Simulation summary

We ran r2SCAN+rVV10 on the (10-13) Ti$_2$Nb$_3$Mo$_4$ surface in P-3m1 and found that its surface energy is 2.8 J/m².
We ran r2SCAN on WMn2Ni9 in P4/mmm and found that its volume is 11 Å³ per atom.
We ran HSE06 with spin-orbit coupling where it matters, at 300 K on chalcopyrite CuGaTe2 in I-42d and found that its density-of-states mass of the holes in HSE06 is 0.48 mₑ.
We ran r2SCAN+rVV10 on AlSiSe$_3$ in P-31m and found that its volume is 23 Å³ per atom.
In experiments on ScFe2 (P63/mmc), the net moment is 0.773 μB/atom (at 4 K, from magnetisation isotherms, on a powder). We ran r2SCAN on C14 ScFe$_2$ in P6$_3$/mmc and found that its magnetic moment is 1.1 μB per atom.
We ran r2SCAN on the (121) Ba$_2$La$_2$O$_5$ surface in Pnma and found that its surface energy is 0.8 J/m².
When Ag$_3$Se$_4$Cl in R3m is calculated with HSE06 (remark: with a line 85% as strong at 265 cm⁻¹), the frequency of the strongest Raman line in HSE06 is 178 cm⁻¹.
We ran r2SCAN on pyrochlore Sm$_2$Pt$_2$O$_7$ and found that its formation energy is -2.2 eV per atom.
We ran r2SCAN+rVV10 on CaRu$_2$As$_2$ in I4/mmm and found that its bulk modulus is 111 GPa.
As measured, Cs2Te (Pnma) has an ionisation energy of 3.5 eV (photoemission threshold). We ran r2SCAN on the (011) surface of Cs2Te in Pnma and found that its ionization energy is 2.8 eV.
When Nb$_3$Se$_4$ in P6$_3$/m (wavelength: 633, thickness: 10) is calculated with r2SCAN, the least plasma energy over polarisations is 0.78 eV, the ratio of the second-greatest to the greatest of the three principal plasma energies is 0.27, the reflectance at 633 nm is 42 %, the plasmonic quality −ε1/ε2 at 633 nm is 0.00, the lightness L* is 72 and the redness a* is -4.
Measurements on Al4C3 (R-3m) find a band gap of 2.3 eV (single crystal, optical absorption). When rhombohedral Al4C3 in R-3m is calculated with evGW0, the calculated band gap is 2.5 eV.